* CeRhCd (Cmcm): r²SCAN crystal density 8.91 g/cm³, energy relative to competing phases -3 meV atom⁻¹, cohesion energy 4.13 eV per atom, density of states at the Fermi level 1.11 per eV per atom
* rhombohedral Hf4N3 (R3m), (10-11)-oriented surface: the study of a molecule's splitting in DFT (r2SCAN, on a path from the gas that only a learned potential relaxed) (remark: on the first side of (10−11)) r²SCAN barrier height E_b for dissociative chemisorption of gaseous H2 0 eV
* ZB indium(III) phosphide: r²SCAN crystal density 4.70 g/cm³, energy relative to competing phases -281 meV atom⁻¹, cohesion energy 3.27 eV per atom [expt.: density = 4787 kg/m³ (cubic -43m), cohesive energy = 155 kcal/mol (four-coordinate structure)]
* Ta2W4Mo (R-3m), (21-37) surface: r²SCAN γ_surf 3.57 J m⁻²
* Mn3Co3Ga2 (Pmmm): r²SCAN spin polarization of the current (negative for minority spin) 65 %, minimum plasma energy ħω_p over all directions 3.79 eV, free-carrier plasma frequency along the direction where it is highest 4.20 eV, resistivity–mean free path product 14.3 10⁻¹⁶ Ω m², ρλ along the best axis 13.2 10⁻¹⁶ Ω m², highest ρλ among the transport axes 15.3 10⁻¹⁶ Ω m²
* hexagonal BN (boron nitride) (P63/mmc): HSE06+D3 calculated minimum direct energy gap 5.51 eV, crystal density 2.17 g/cm³, energy relative to competing phases 41 meV atom⁻¹ [expt.: density = 2.25 g/cm³ (hexagonal, theoretical); BN (hexagonal (layered), P63/mmc): smallest direct gap = 6.42 eV (film, 300 K, photocurrent excitation spectroscopy)]
* double perovskite NaCa2IO6, (011)-oriented surface: DD-RSH-CAM, as a correction to r2SCAN+rVV10 ionisation energy (DD-RSH-CAM) 7.37 eV, E_vac − E_CBM (DD-RSH-CAM) 0.13 eV
* rhombohedral InGeTe3 (R-3): HSE06+D3 average volume per atom 29.5 Å^3/atom
* monoclinic Ag3ZnF6 (P21/c): r²SCAN crystal density 6.16 g/cm³, energy relative to competing phases 15 meV atom⁻¹, cohesion energy 3.17 eV per atom
* brownmillerite C2A: r2SCAN+rVV10 crystal density 3.53 g/cm³, energy relative to competing phases -4 meV atom⁻¹, cohesion energy 6.27 eV per atom [expt.: density = 3.481 g/cm³ (X-ray density)]
* monoclinic As2TeSe2 (P21/c): HSE06 calculated minimum direct energy gap 1.85 eV
* orthorhombic CsBaAsS4 (Pnma), anion: S: r²SCAN hydrolysis reaction energy ΔE for H2S generation 0.27 eV per H₂O
* Li2CaAu3 (P63/mmc): r²SCAN compression modulus 57 GPa
* monoclinic La3Pd4Ga7 (C2/m), (001)-oriented surface: r2SCAN+rVV10 γ_surf 1.23 J m⁻²
* monoclinic Cd2Si2As3P (C2): G0W0@r2SCAN calculated electronic energy gap E_g in the G0W0 approximation 1.89 eV
* tetragonal CeAsO (I4/mmm), (102)-oriented surface: r²SCAN γ_surf 0.82 J m⁻²